Calculated properties

Cs$_2$NaFeCl$_6$ double perovskite (space group Fm$\bar{3}$m) was studied in hybrid DFT (HSE06), where its unit-cell parameter a equals 10.45 angstrom, its density equals 3.247 g/cm³, its nearest-neighbor distance averaged over all atoms equals 2.703 angstrom, its minimum first-shell distance around Cs equals 3.700 angstrom and its distance from Cs to its farthest first-shell neighbor equals 3.700 angstrom. Experiment gives it a = 10.34 Å (300 K, diffraction). Within r2SCAN+D3(BJ), SbSeCl (space group C2/m) is found to have a unit-cell parameter a of 12.43 angstrom, a length of lattice vector b of 3.949 angstrom, a lattice parameter c of 8.419 angstrom, a density of 4.754 g/cm³, a nearest-neighbor distance averaged over all atoms of 2.689 angstrom and an interaxial angle β in the conventional cell of 127.0 degrees. Within PET-OMat-S (machine-learned potential), trigonal CuAsS (space group P$\bar{3}$m1) (remark: without LO-TO splitting) is found to have a highest optical phonon frequency at Γ of 341 1/cm. Within hybrid DFT (HSE06), Ti3TaC (space group Pm-3m) (remark: without LO-TO splitting) is found to have a highest optical phonon frequency at Γ of 607 1/cm. tetragonal Bi$_2$O$_2$Te (space group I4/mmm) (+3% uniaxial strain along [001]) was studied in DFT-PBEsol, where its lowest zone-centre optic mode frequency (negative when imaginary) equals 47.00 1/cm. PtTe2 (space group P-3m1) (-0.8% biaxial strain in the (0001) plane) was studied in DFT-PBEsol (remark: doubtful: it relaxed to a cell whose proportions differ from the given one's by over 8%), where its mean density of states in a window of roughly ±0.2 eV centred on E$_F$ equals 0.427 states/eV per atom, its mean Fermi velocity ⟨v$_F$⟩ equals 5.852 10⁵ m/s, its elastic strain energy equals 1.821 meV atom⁻¹ and its average in-plane normal stress (+ tensile, − compressive) equals -1.351 GPa. Ca2ZnO3 (space group P21/m) was studied in DFT (r2SCAN), where its E$_{form}$ equals -2.6 eV atom⁻¹. monoclinic BaSr$_3$Pt$_2$I$_2$ (space group Pm) was studied in DFT (r2SCAN), where its E$_{form}$ equals -1.3 eV atom⁻¹.